Simulation summary

Q: What does r2SCAN give for tetragonal double perovskite Sr2GaSbO6 (001)?
A: The surface energy σ is 1.33 J m-2.

Q: What does r2SCAN give for CaLaCu3 [Cmcm]?
A: The bulk modulus K is 52 GPa.

Task: estimate the HSE06 result for α-SrGeO3.
Answer: cell volume per atom 16.1 Å³ per atom
When it is measured, the volume is 15.91 Å³/atom (293 K, diffraction).

Task: estimate the r2SCAN+rVV10 result for Sr2Mg(BO3)2 [C2/m].
Answer: cell volume per atom 11.2 Å³ per atom
Measurements on it find a volume of 11.35 Å³/atom (113 K, diffraction).

Task: estimate the HSE06 result for Y3Cu4W8SbO32 [C2].
Answer: formation enthalpy -2.14 eV/atom

Q: What does r2SCAN give for CaZnO2 [Pnma]?
A: The net spin moment is 0.00 μ_B/atom.

Task: estimate the r2SCAN result for ordered Gd3Ta0.25Nb0.75O7 [C2/m] (remark: the magnetic order is undecided).
Answer: site magnetic moment (max.) 6.87 μB, μ_0M_s 0.54 T and magnetic energy difference ΔE = E_other − EFM (lowest-energy other order) -2 meV per magnetic atom

Task: estimate the r2SCAN+rVV10 result for In32BP31 [P-43m].
Answer: theoretical density 4.77 g/cm^3, energy above the lowest-energy combination of other phases 51 meV per atom, cohesive energy 3.43 eV/atom and DOS at the Fermi level 0.23 per eV per atom